Calculated properties

## GeK₂MgSe₄ (I-42m)
HSE06 results
calculated direct band gap: 3.098 eV

## Al₃GaInSb₅ (Cm), (010) surface, film thickness 8.8 Å
HSE06 results
calculated direct band gap: 1.316 eV

## AgAuCa₄N₂ (Amm2), (010) surface, film thickness 7.0 Å
HISS results
calculated direct band gap: 0.259 eV

## HfS (I4₁md), (110) surface, film thickness 8.3 Å
HSE06 results
calculated direct band gap: 0.265 eV

## AgAlSe₂ (P3m1), (11-20) surface, film thickness 7.4 Å
optB88-vdW results
calculated direct band gap: 2.256 eV
experiment: bulk AgAlSe2 (I-42d): band gap 2.55 eV

## As₂In₅N₂Sb (R3m), (11-20) surface, film thickness 6.0 Å
HSE06 results
calculated direct band gap: 0.894 eV

## Cs2TeCl4I2 (I4/mmm), (101) surface, 12.5 Å film
LDA results
calculated direct band gap: 2.137 eV

## K2HOBr (P21/m)
HSE06 results
calculated direct band gap: 5.095 eV

## I₅KNa₄ (Immm)
HSE12 results
calculated direct band gap: 4.878 eV

## AsB₂P (I-42d), (110) surface, film thickness 11.5 Å
HSE06 results
calculated direct band gap: 1.731 eV

## Ca₂O₄Si (C2/c), (001) surface, film thickness 14.9 Å
HISS results
calculated direct band gap: 6.399 eV

## AgLuTe₂ (P-42₁m), (100) surface, film thickness 10.3 Å
HSE06 results
calculated direct band gap: 1.404 eV

## GeLa₂S₅ (Pbam), (100) surface, film thickness 3.9 Å
optB88-vdW results
calculated direct band gap: 0.764 eV

## HfK₂Li₂Se₄ (C2/m), (010) surface, film thickness 4.0 Å
N12-SX results
calculated direct band gap: 3.551 eV

## Cl₃FrTl₂ (I4/mmm)
HSE06 results
calculated direct band gap: 4.138 eV
direction-averaged hole mass mh (harmonic mean): 0.812 m0

## Ba₅SSe₄ (Immm)
GAM results
calculated direct band gap: 2.164 eV